{"formula": "Ir5Pt3", "sg": "P4/mmm", "case": "lattice parameters set to Ir5Rh3 values", "xc": "r2SCAN", "density of electronic states g(E) within roughly 0.2 eV on either side of the Fermi level [states/eV per atom]": 1.139}
{"formula": "scandium orthoarsenate", "sg": "P2/c", "xc": "LDA", "harmonic mean of the directional hole effective masses [m_0]": 2.714}
{"formula": "Fe2Sb2O7", "sg": "C2/m", "xc": "r2SCAN", "remark": "not the ground state; without LO-TO splitting", "ω_max(Γ) [cm⁻¹]": 885}
{"formula": "HfZr2C3", "sg": "P3m1", "case": "-1.6% biaxial strain in the (0001) plane", "xc": "RS-DDH", "calculated band gap E_g [eV]": 0.69}
{"formula": "B2 RuAl", "sg": "Pm-3m", "case": "-3.6% uniaxial strain along [001]", "xc": "LDA", "density of electronic states g(E) within roughly 0.2 eV on either side of the Fermi level [states/eV per atom]": 0.747, "average Fermi velocity [10⁵ m/s]": 5.849}
{"formula": "Cd3Zn2Se2Te3", "sg": "Imm2", "xc": "HSE12+SOC", "calculated band gap E_g [eV]": 1.49}
{"formula": "TaNb4W", "sg": "C2/m", "xc": "PBEsol", "density of electronic states g(E) within roughly 0.4 eV on either side of the Fermi level [states/eV per atom]": 1.167, "shear modulus (VRH average) [GPa]": 44.07, "Hill-averaged Young's modulus [GPa]": 123.3, "maximum zone-centre vibrational frequency of the computational cell [cm⁻¹]": 219.9, "alloy formation enthalpy from the C2/m parent compounds Ta5W and Nb5W [meV atom⁻¹]": 4.686, "ν_H": 0.399}
{"formula": "Co4Sb4TeSe3", "sg": "R3", "xc": "HSE06", "atomic volume [Å^3/atom]": 18.4}
{"formula": "BiSbSSe2", "sg": "C2/m", "xc": "rVV10", "incompressibility [GPa]": 39}
{"formula": "TiIrCuAl6", "sg": "P4mm", "xc": "PBEsol", "single-crystal elastic constant C33 [GPa]": 184.0, "single-crystal elastic constant C44 [GPa]": 55.45, "ν_H": 0.281, "longitudinal wave speed c_L in a polycrystal [km/s]": 5.976, "isotropic aggregate V_S [km/s]": 3.299, "θ_D^el [K]": 423.7}
{"formula": "ordered Mg0.875Zn0.125", "sg": "P-6m2", "xc": "r2SCAN", "atomic volume [Å^3/atom]": 21.2}
{"formula": "WMo8", "sg": "I4/mmm", "case": "+2.4% equibiaxial strain in (100)", "xc": "r2SCAN", "lattice parameter c [Å]": 3.229, "density ρ [g/cm^3]": 10.84, "mean NN distance [Å]": 2.761, "shortest bond length from W to its first coordination sphere [Å]": 2.761, "distance from tungsten to the furthest atom in its first coordination sphere [Å]": 2.761, "out-of-plane strain ε_⊥ for the (100) orientation [%]": -1.457}
{"formula": "ScMo5", "sg": "Cmmm", "xc": "PET-MAD-S 1.6 (machine-learned potential)", "atomic volume [Å^3/atom]": 16.3}
{"formula": "In4PAs2Sb", "sg": "I-42m", "xc": "PET-OMat-S (machine-learned potential)", "lowest optical-branch frequency at the BZ center (negative for an imaginary mode) [cm⁻¹]": 50.79, "average lattice thermal conductivity at 300 K [W/m·K]": 13.21, "κ_L perpendicular to c at 300 K [W/m·K]": 13.50, "phonon thermal conductivity along the c-axis at 300 K [W/m·K]": 12.63, "isotopically pure lattice thermal conductivity κ_pure at 300 K, averaged over x, y and z [W/m·K]": 13.25}
{"formula": "SrCd2O3", "sg": "Immm", "xc": "SevenNet-0 (machine-learned potential)", "shear modulus (VRH average) [GPa]": 32.78, "Hill-averaged Young's modulus [GPa]": 87.89, "ν_H": 0.341, "longitudinal wave speed c_L in a polycrystal [km/s]": 4.606, "isotropic aggregate V_S [km/s]": 2.264, "θ_D^el [K]": 302.9}
{"formula": "RaSrPd2O6", "sg": "P3m1", "xc": "PBEsol", "average electronic part of the relative permittivity": 5.621, "n_avg (long-wavelength limit, mean over directions)": 2.371}
{"formula": "FeCu4S4", "sg": "I-42m", "case": "+3% strain along [001], no Poisson relaxation", "xc": "PBEsol", "lowest optical-branch frequency at the BZ center (negative for an imaginary mode) [cm⁻¹]": 87.78}
{"formula": "KHfO3", "sg": "C2/m", "xc": "r2SCAN-L", "remark": "doubtful", "average electron effective mass [m_0]": 2.31}
{"formula": "rock-salt zinc monosulfide", "xc": "HISS", "remark": "without LO-TO splitting", "ω_max(Γ) [cm⁻¹]": 42, "experimental value": "ZnS (F-43m): highest zone-centre phonon = 277 cm⁻¹ (Raman scattering at room temperature)"}
{"formula": "Na4Hg4TeSe3", "sg": "Cm", "xc": "HSE06", "remark": "doubtful: it includes the strain energy of another functional's geometry", "alloy formation enthalpy from the C2/m parent compounds NaHgSe and NaHgTe [meV atom⁻¹]": 2.393}
{"formula": "KGaGeSeS3", "sg": "P1", "xc": "PBEsol", "average electronic part of the relative permittivity": 5.223, "n_avg (long-wavelength limit, mean over directions)": 2.285}
{"formula": "ordered Ga0.25Al0.75N", "sg": "P3m1", "case": "ε_[0001] = +2.4%, uniaxial", "xc": "PBEsol", "strain energy E_s [meV atom⁻¹]": 6.331, "uniaxial stress (+ tensile, − compressive) [GPa]": 8.103}
{"formula": "CsCuC2", "sg": "P4/mmm", "xc": "rev-vdW-DF2", "formation energy per atom [eV per atom]": 0.24}
{"formula": "SnPtS2Se2", "sg": "C2/m", "case": "ε_[001] = +1.6%, uniaxial", "xc": "HSE06+D3(BJ)", "remark": "without LO-TO splitting", "ω_max(Γ) [cm⁻¹]": 336}
{"formula": "BaPtP", "sg": "P-6m2", "xc": "HSE06", "calculated band gap E_g [eV]": 0.00, "experimental value": "BaPtP (P213): band gap = 0 eV (a metal, no gap)"}
{"formula": "MgBe2Se3", "sg": "Cc", "xc": "optB86b-vdW", "formation energy per atom [eV per atom]": -0.94}
{"formula": "NbRhGe", "sg": "F-43m", "case": "+1.5% strain along [110], no Poisson relaxation", "xc": "HSE06", "calculated band gap E_g [eV]": 1.33}
{"formula": "platinous sulfide", "sg": "P4_2/m", "case": "+1.5% equibiaxial strain in (001)", "xc": "HISS+SOC", "calculated band gap E_g [eV]": 1.81, "experimental value": "unstrained PtS (P42/mmc): optical gap = 1.4 eV (at an unstated temperature, by diffuse reflectance)"}
{"formula": "ordered PbSe1.5S0.5", "sg": "R-3m", "xc": "rSCAN", "remark": "doubtful: it includes the strain energy of another functional's geometry", "alloy formation enthalpy from the Fd-3m parent compounds PbS2 and PbSe2 [meV atom⁻¹]": 0.859}
{"formula": "BaSrZr2O6", "sg": "I-42m", "xc": "r2SCAN", "remark": "doubtful: the cell and its end members may not have kept one structure", "alloy formation enthalpy from the I4/mcm parent compounds BaZrO3 and SrZrO3 [meV atom⁻¹]": 8.558}
{"formula": "TiMo3N4", "sg": "P-6m2", "xc": "PBEsol", "lowest optical-branch frequency at the BZ center (negative for an imaginary mode) [cm⁻¹]": 131.7, "basal-plane resistivity due to electron-phonon scattering at 300 K [μΩ cm]": 26.52, "phonon-induced electrical resistivity in the c direction at 300 K [μΩ cm]": 123.3, "electron-phonon interaction constant lambda": 0.696, "electron MFP at 300 K [nm]": 2.869}
{"formula": "Sn2TeSe6", "sg": "P-31m", "xc": "HSE06+D3(BJ)", "calculated band gap E_g [eV]": 0.43}